| crystal | symmetry | system | method | remark | result | measured |
|---|---|---|---|---|---|---|
| HfSSe | P6_3mc, no. 186 | - | LDA | - | computed smallest direct gap 1.368 eV | - |
| HfZr3O8 | P-4m2 | - | GGA-PBE | doubtful | hole mass (harmonic mean over directions) 1.477 m_e | - |
| Co3Ni2Si10 | Immm | - | GFN1-xTB (tight binding) | - | volume 14.0 Å³ per atom | - |
| Cd3O2Se | P-3m1, no. 164 | - | GGA-PBEsol | - | density of states within about 0.2 eV of the Fermi level 0.137 states/eV per atom | - |
| Pb3HfZr2Se9 | P3m1, no. 156 | at 4 GPa | r²SCAN | - | change in volume -6.560 % | - |
| Mo3Ti | Pm-3n, no. 223 | - | r²SCAN | doubtful: it includes the strain energy of another functional's geometry | formation energy 0.01 eV per atom | - |
| WSe2 | - | two-dimensional crystal, +2% biaxial strain in its plane | GGA-PBE | - | ionization energy 5.18 eV | - |
| ordered W0.5Mo0.5S2 | - | two-dimensional crystal, +2% uniaxial strain in its plane, at right angles to a shortest lattice vector, other dimensions held | GGA-PBEsol | - | electron affinity 4.19 eV | - |
| ZnGeN2 | P21/c | -1.5% biaxial strain in the (001) plane | GGA-PBEsol | - | lattice constant a 5.400 Å; lattice constant b 6.286 Å; lattice constant c 5.545 Å; density 5.858 g/cm³; mean distance to the nearest neighbour 1.891 Å; shortest distance from Zn to its first shell of neighbours 1.961 Å | - |
| ordered Mg0.6Zn0.4O | I4/mmm, no. 139 | - | GGA-PBEsol | - | lattice constant a 3.000 Å; lattice constant c 21.16 Å; density 4.947 g/cm³; mean distance to the nearest neighbour 2.110 Å | - |
| Ga3AlN4 | Pm | -1% biaxial strain in the (001) plane | GGA-PBEsol | - | volume 11.0 Å³ per atom | - |
| ordered Sn0.5Ge0.5S | Pmn2_1, no. 31 | +3% shear strain between [001] and [010] | HSE06@PBE | - | computed smallest direct gap 1.546 eV | - |
| CsCl-type TlBr | - | - | WC | - | volume 29.5 Å³ per atom | volume 31.52 Å³/atom (diffraction) |
| AgCuCl2 | P3m1 | +3.6% biaxial strain in the (0001) plane | HSE06 | - | computed band gap 2.12 eV | - |
| Ir2Co2P | Ccc2 | - | GGA-PBE | - | largest spin moment on one atom 1.350 μB | - |
| Tl12NFBr8 | P4/m, no. 83 | +1.5% shear strain between [001] and [100] | GGA-PBE | - | electron effective mass 0.37 electron masses | - |
| ordered Ge0.5Si0.5O2 | C2, no. 5 | -1.5% uniaxial strain along [001] | GGA-PBEsol | doubtful | hole mass (harmonic mean over directions) 4.308 m_e | - |
| InGa5Al2N8 | I-4m2, no. 119 | -0.5% biaxial strain in the (001) plane | MACE-MPA-0+D3(BJ) (machine-learned potential) | - | volume 11.6 Å³ per atom | - |
| BaZrIn3Sn3 | P4mm, no. 99 | - | GGA-PBE | - | density 7.045 g/cm³; mean distance to the nearest neighbour 3.241 Å; lattice constant a 4.778 Å; lattice constant c 9.592 Å; mean distance from the Ba site to its 12 nearest neighbours 3.482 Å | - |
| Sn2ZrTiO6 | Pmm2, no. 25 | - | MACE-MPA-0 (machine-learned potential) | - | volume 15.0 Å³ per atom | - |
| rutile GeO2 | P42/mnm | -0.75% uniaxial strain along [110] | HSE06+D3(BJ) | - | computed smallest direct gap 3.104 eV | unstrained GeO2 (rutile, P42/mnm): band gap 4.68 eV |
| Lu2CuGa8 | P4/mmm, no. 123 | - | PET-OMat-S (machine-learned potential) | - | volume 18.3 Å³ per atom | - |
| fluorite-type PtIn2 | - | - | GGA-PBEsol | - | bulk modulus 110 GPa | - |
| VMoN2 | P63/mmc | - | r²SCAN | - | density of states within about 0.2 eV of the Fermi level 0.274 states/eV per atom | - |